First-principles data

Calculations on MnNbBr6 in P-31m with vdW-DF-C09 yield a Hill shear modulus of 12.90 GPa, a Hill-averaged Young's modulus of 31.70 GPa, an elastic constant C11 of 34.60 GPa, an elastic constant C12 of 9.17 GPa, an elastic constant C13 of 7.14 GPa and an elastic constant C33 of 64.78 GPa.
As measured, Y2O3 (Ia-3) has a shear modulus of 65 GPa and a Young's modulus of 171.91 GPa (ceramic, dynamic elastic sphere resonance). Calculations on yttrium(III) oxide (Y₂O₃) in #167 with PBEsol yield a Hill shear modulus of 64.66 GPa, a Hill-averaged Young's modulus of 169.2 GPa, an elastic constant C11 of 269.8 GPa, an elastic constant C12 of 136.9 GPa, an elastic constant C13 of 94.70 GPa and an elastic constant C33 of 177.3 GPa.
Calculations on RuNiGe2 in P21/m with PET-OMat-S (machine-learned potential) yield a Hill shear modulus of 56.57 GPa, a Hill-averaged Young's modulus of 150.6 GPa, a VRH Poisson's ratio of 0.331, a polycrystalline longitudinal sound velocity of 5.052 km s⁻¹, a transverse acoustic velocity vT in polycrystalline form of 2.542 km s⁻¹ and a θD from elastic constants of 348.3 K.
With PET-OMAD-S (machine-learned potential), we obtain for ordered In₀.₂₅Ga₀.₅Al₀.₂₅As in #8 a Hill shear modulus of 32.05 GPa, a Hill-averaged Young's modulus of 81.75 GPa, a VRH Poisson's ratio of 0.276, a hardness (Vickers, empirical estimate) of 4.839 GPa, a polycrystalline longitudinal sound velocity of 4.546 km s⁻¹ and a transverse acoustic velocity vT in polycrystalline form of 2.531 km s⁻¹.
When CdSe (P63mc) is measured, the shear modulus is 15.29 GPa (polycrystal, 295 K, from pulse-echo speeds of sound), the Young's modulus is 42 GPa, the C11 is 74.9 GPa (wurtzite, single crystal, 298 K, adiabatic), the C12 is 46.1 GPa, the C13 is 38.9 GPa and the C33 is 83.6 GPa (single crystal, 298 K). Calculations on wurtzite CdSe in P63mc with PET-OMAD-S (machine-learned potential) yield a Hill shear modulus of 14.21 GPa, a Hill-averaged Young's modulus of 39.02 GPa, an elastic constant C11 of 70.72 GPa, an elastic constant C12 of 44.69 GPa, an elastic constant C13 of 37.22 GPa and an elastic constant C33 of 82.01 GPa.
Calculations on Mg4SnGeSi2N8 in P1 with PET-OMAD-S (machine-learned potential) yield a Hill shear modulus of 83.88 GPa, a Hill-averaged Young's modulus of 212.7 GPa, a maximum phonon frequency at Γ (simulation cell) of 836.9 cm^-1 and an alloy formation enthalpy from the Pc parent compounds Mg₂GeSiN₄ and Mg₂SnSiN₄ of 8.008 meV/atom.
With PET-MAD-S 1.6 (machine-learned potential), we obtain for ZrTiCS in R3m a Hill shear modulus of 109.1 GPa, a Hill-averaged Young's modulus of 266.8 GPa, an elastic constant C11 of 291.5 GPa, an elastic constant C12 of 77.74 GPa, an elastic constant C13 of 99.16 GPa and an elastic constant C33 of 312.8 GPa.
Calculations on AlFeCoNi in I4/mmm with EAM (force field) yield a Hill shear modulus of 56.63 GPa, a Hill-averaged Young's modulus of 149.3 GPa, a maximum phonon frequency at Γ (simulation cell) of 349.2 cm^-1, an alloy formation enthalpy from the P4/mmm parent compounds Fe₂CoNi and Al₂CoNi of -90.98 meV/atom, a VRH Poisson's ratio of 0.318 and a polycrystalline longitudinal sound velocity of 5.584 km s⁻¹.
With SevenNet-l3i5 (machine-learned potential), we obtain for ordered Ba₀.₅Sr₀.₅NbO₃ in #225 a Hill shear modulus of 74.18 GPa, a Hill-averaged Young's modulus of 194.1 GPa, a maximum phonon frequency at Γ (simulation cell) of 648.3 cm^-1, an alloy formation enthalpy from the Pm3̄m parent compounds SrNbO₃ and BaNbO₃ of 3.176 meV/atom, a VRH Poisson's ratio of 0.309 and a polycrystalline longitudinal sound velocity of 6.685 km s⁻¹.
With LDA, we obtain for ordered In₀.₅Ga₀.₂₅Al₀.₂₅As in #25 a Hill shear modulus of 34.33 GPa, a Hill-averaged Young's modulus of 87.95 GPa, a VRH Poisson's ratio of 0.281, a hardness (Vickers, empirical estimate) of 5.184 GPa, a polycrystalline longitudinal sound velocity of 4.633 km s⁻¹ and a transverse acoustic velocity vT in polycrystalline form of 2.558 km s⁻¹.
Calculations on Sb₂AsNF in #12 with PET-MAD-S 1.6 (machine-learned potential) yield a Hill shear modulus of 13.42 GPa, a Hill-averaged Young's modulus of 33.63 GPa and a maximum phonon frequency at Γ (simulation cell) of 578.5 cm^-1.
With PET-OMAD-S (machine-learned potential), we obtain for InAl6 in C2/m a Hill shear modulus of 17.99 GPa and a Hill-averaged Young's modulus of 49.62 GPa.
With MACE-MPA-0 (machine-learned potential), we obtain for ScIn₆GaO₁₂ in #146 a Hill shear modulus of 63.72 GPa, a Hill-averaged Young's modulus of 168.2 GPa, a maximum phonon frequency at Γ (simulation cell) of 600.2 cm^-1, an alloy formation enthalpy from the R32 parent compounds In₃GaO₆ and ScIn₃O₆ of 4.675 meV/atom, a VRH Poisson's ratio of 0.320 and a polycrystalline longitudinal sound velocity of 6.071 km s⁻¹.
With MACE-MPA-0+D3(BJ) (machine-learned potential), we obtain for ZnSnO3 in C2/m a Hill shear modulus of 44.94 GPa and a Hill-averaged Young's modulus of 120.6 GPa.
Calculations on ordered Sn₀.₃₇₅Si₀.₁₂₅Ge₀.₅ in #215 with LDA yield a Hill shear modulus of 41.89 GPa, a Hill-averaged Young's modulus of 102.4 GPa and an alloy formation enthalpy from the F4̄3m parent compounds SiGe and SnGe of 26.69 meV/atom.
With PET-MAD-S 1.6 (machine-learned potential), we obtain for Be₃La₂As₄ in #187 a Hill shear modulus of 28.48 GPa, a Hill-averaged Young's modulus of 74.30 GPa, an elastic constant C11 of 119.1 GPa, an elastic constant C12 of 50.39 GPa, an elastic constant C13 of 27.46 GPa and an elastic constant C33 of 122.2 GPa.
Calculations on SnSi₅Ge₆ in #8 with PET-OMat-S (machine-learned potential) yield a Hill shear modulus of 46.76 GPa, a Hill-averaged Young's modulus of 113.5 GPa, a VRH Poisson's ratio of 0.214, a hardness (Vickers, empirical estimate) of 7.060 GPa, a polycrystalline longitudinal sound velocity of 5.553 km s⁻¹ and a transverse acoustic velocity vT in polycrystalline form of 3.350 km s⁻¹.
With MACE-MPA-0 (machine-learned potential), we obtain for ordered YSc₀.₅Al₀.₅N₂ in #160 a Hill shear modulus of 104.9 GPa, a Hill-averaged Young's modulus of 264.7 GPa, an elastic constant C11 of 332.9 GPa, an elastic constant C12 of 131.2 GPa, an elastic constant C13 of 90.13 GPa and an elastic constant C33 of 374.9 GPa.
Calculations on SnSiGe8C2 in Cm with PET-OMat-S (machine-learned potential) yield a Hill shear modulus of 46.96 GPa, a Hill-averaged Young's modulus of 115.4 GPa, a maximum phonon frequency at Γ (simulation cell) of 699.3 cm^-1, a VRH Poisson's ratio of 0.229, a hardness (Vickers, empirical estimate) of 7.091 GPa and a polycrystalline longitudinal sound velocity of 5.086 km s⁻¹.
Calculations on ordered Ta₀.₅Nb₀.₅W in #10 with PET-MAD-S 1.6 (machine-learned potential) yield a Hill shear modulus of 71.77 GPa and a Hill-averaged Young's modulus of 190.5 GPa.
Calculations on ordered Hf₀.₅Zr₀.₅SiS in #74 with PET-OMat-S+D3(BJ) (machine-learned potential) yield a Hill shear modulus of 102.3 GPa, a Hill-averaged Young's modulus of 244.7 GPa, a maximum phonon frequency at Γ (simulation cell) of 407.4 cm^-1, an alloy formation enthalpy from the P4/nmm parent compounds ZrSiS and HfSiS of 0.792 meV/atom, a VRH Poisson's ratio of 0.196 and a polycrystalline longitudinal sound velocity of 6.401 km s⁻¹.
With EAM (force field), we obtain for Ti₄Fe₃Co in #229 a Hill shear modulus of 50.35 GPa, a Hill-averaged Young's modulus of 134.8 GPa, a maximum phonon frequency at Γ (simulation cell) of 314.5 cm^-1, an alloy formation enthalpy from the Pm3̄m parent compounds TiFe and TiCo of -7.446 meV/atom, a VRH Poisson's ratio of 0.339 and a polycrystalline longitudinal sound velocity of 5.787 km s⁻¹.
Calculations on Mn₂NbVO₇ in #8 with MACE-MPA-0 (machine-learned potential) yield a Hill shear modulus of 25.76 GPa, a Hill-averaged Young's modulus of 70.99 GPa, a maximum phonon frequency at Γ (simulation cell) of 830.7 cm^-1, an alloy formation enthalpy from the C2/m parent compounds Mn₂V₂O₇ and Mn₂Nb₂O₇ of -5.562 meV/atom, a VRH Poisson's ratio of 0.378 and a polycrystalline longitudinal sound velocity of 5.808 km s⁻¹.
Calculations on Sr₅Si₂Se in #123 with PET-MAD-S 1.6 (machine-learned potential) yield a Hill shear modulus of 9.72 GPa, a Hill-averaged Young's modulus of 26.41 GPa, an elastic constant C11 of 34.19 GPa, an elastic constant C12 of 33.30 GPa, an elastic constant C13 of 19.39 GPa and an elastic constant C33 of 71.44 GPa.
Calculations on BaSr3Sn4O8 in P1 with SevenNet-l3i5+D3(BJ) (machine-learned potential) yield a Hill shear modulus of 23.80 GPa, a Hill-averaged Young's modulus of 61.05 GPa, a maximum phonon frequency at Γ (simulation cell) of 457.0 cm^-1, a VRH Poisson's ratio of 0.283, a polycrystalline longitudinal sound velocity of 3.674 km s⁻¹ and a transverse acoustic velocity vT in polycrystalline form of 2.022 km s⁻¹.
With PET-OMAD-S (machine-learned potential), we obtain for SnC₃Si₈ in #8 a Hill shear modulus of 77.81 GPa, a Hill-averaged Young's modulus of 193.2 GPa, a maximum phonon frequency at Γ (simulation cell) of 796.5 cm^-1, an alloy formation enthalpy from the Cm parent compounds SnSi₂ and CSi₂ of -31.11 meV/atom, a VRH Poisson's ratio of 0.241 and a hardness (Vickers, empirical estimate) of 11.75 GPa.
Calculations on CrTiHfN₃ in #44 with MACE-MPA-0 (machine-learned potential) yield a Hill shear modulus of 96.70 GPa, a Hill-averaged Young's modulus of 252.7 GPa, a VRH Poisson's ratio of 0.307, a polycrystalline longitudinal sound velocity of 6.258 km s⁻¹, a transverse acoustic velocity vT in polycrystalline form of 3.305 km s⁻¹ and a θD from elastic constants of 510.3 K.
With Stillinger-Weber (force field), we obtain for ordered ZnSe₀.₅S₀.₂₅Te₀.₂₅ in #6 a Hill shear modulus of 33.68 GPa, a Hill-averaged Young's modulus of 88.49 GPa, a maximum phonon frequency at Γ (simulation cell) of 420.4 cm^-1, an alloy formation enthalpy from the Amm2 parent compounds Zn₄Se₃Te and Zn₄S₃Te of 1.578 meV/atom, a VRH Poisson's ratio of 0.314 and a polycrystalline longitudinal sound velocity of 4.932 km s⁻¹.
Calculations on rock-salt scandium(III) nitride in #225 with r2SCAN yield a Hill shear modulus of 167.6 GPa, a Hill-averaged Young's modulus of 398.1 GPa, an elastic constant C11 of 417.1 GPa, an elastic constant C12 of 109.9 GPa, an elastic constant C44 of 177.7 GPa and a VRH Poisson's ratio of 0.188.
Calculations on SiC₇ in #215 with MACE-MPA-0 (machine-learned potential) yield a Hill shear modulus of 207.4 GPa, a Hill-averaged Young's modulus of 494.8 GPa, an alloy formation energy referenced to the Fd3̄m phases of carbon and silicon of 500.9 meV/atom, a VRH Poisson's ratio of 0.193, a hardness (Vickers, empirical estimate) of 31.32 GPa and a polycrystalline longitudinal sound velocity of 12.64 km s⁻¹.
With SevenNet-0 (machine-learned potential), we obtain for RuNbO₄ in #65 a Hill shear modulus of 59.46 GPa and a Hill-averaged Young's modulus of 163.6 GPa.
With SevenNet-0 (machine-learned potential), we obtain for Li4SeSO8 in P-1 a Hill shear modulus of 15.71 GPa, a Hill-averaged Young's modulus of 41.05 GPa, a maximum phonon frequency at Γ (simulation cell) of 1093 cm^-1, an alloy formation enthalpy from the P21/c parent compounds Li₂SO₄ and Li₂SeO₄ of 3.542 meV/atom, a VRH Poisson's ratio of 0.306 and a polycrystalline longitudinal sound velocity of 4.809 km s⁻¹.